Calculated properties

formula  symmetry  case  theory  remark  result  experiment
(10-10)-oriented Ti6O2N surface  P-31m, No. 162  -  r2SCAN  -  γ_surf 2.12 J m⁻²  -
ordered PbSe0.75S0.25  P4/mmm, No. 123  -  HSE06 with spin-orbit coupling  -  computed electronic band gap 0.11 eV  -
niobium gallium carbide MAX phase  -  -  r2SCAN  -  γ (most stable face and termination) 2.01 J m⁻²  -
Ca3NiTi8F40  P1  -  PBEsol  -  crystal density 2.74 g/cm^3; decomposition energy (negative if stable) 32 meV atom⁻¹  -
BaMnAsF  P4/nmm  -  r2SCAN+rVV10  -  magnetic moment per atom 0.00 μB per atom  -
FeB-type YCu  Pnma  -  r2SCAN  -  formation enthalpy -0.24 eV/atom  YCu (Pm-3m): formation enthalpy = -39 kJ/mol, or -0.2 eV/atom
RbCd(NO3)Cl2  P63/mmc, No. 194  -  r2SCAN+rVV10  -  splitting between the lowest and next conduction bands at the conduction band minimum 0.11 eV; closest approach in energy of the top valence band to the next lower band around the VBM 0.00 eV; minimum eigenvalue of the hole effective-mass tensor 8.69 m0; highest hole effective mass in any crystal direction 11.6 m0; depth of the highest opposite-spin valence state below the valence band maximum 0.00 eV; splitting between the top two valence bands at the VBM 0.04 eV  -
BiSb7Te12  C2/m, No. 12  -  HSE06+D3  -  computed electronic band gap 0.23 eV  -
PbPr2I2  R-3m, No. 166  -  r2SCAN+rVV10  -  crystal density 6.36 g/cm^3; decomposition energy (negative if stable) -42 meV atom⁻¹  -
NbMo7F48  Immm, No. 71  -  HSE06+D3  -  computed electronic band gap 1.02 eV  -
m-Ni4B3  -  Si_i  r2SCAN  with one B atom pushed out of its site, with the framework broken  binding energy for single-Si insertion -1.79 eV  -
Bi3GeS6  Cmc21, No. 36  -  r2SCAN+rVV10  -  magnetic moment per atom 0.00 μB per atom  -